Computed values

orthorhombic FePt5 (space group Cmmm, #65) was studied in r²SCAN, where its modulus of elasticity in shear equals 90 GPa and its modulus of elasticity in tension equals 242 GPa.
Within r²SCAN, orthorhombic TbPtGe2 (space group Immm, #71) is found to have an atomic volume of 19.3 Å³/atom. Experimentally, TbPtGe2 (Immm) has a volume of 19.27 Å³/atom (diffraction).
Within r²SCAN, the (114) face of tetragonal Ta5Ga3 (space group I4/mcm, #140) is found to have a surface formation energy of 2.58 J/m2.
Within r²SCAN, cubic CoSn (space group P213, #198) is found to have a max. atomic moment of 1.16 μ_B, a magnetization of 0.37 T, an absolute DOS spin polarization at E_F of 100 % and an energy of the lowest non-ferromagnetic order relative to the ferromagnetic state of 18 meV per magnetic atom.